Gd3Ni5Al19 (Cmcm): calculated and measured properties

### Volume
| source | value | notes |
|---|---|---|
| DFT (r2SCAN) | 16.11 Å³/atom | calculated |
| lab | 16.41 Å³/atom | diffraction |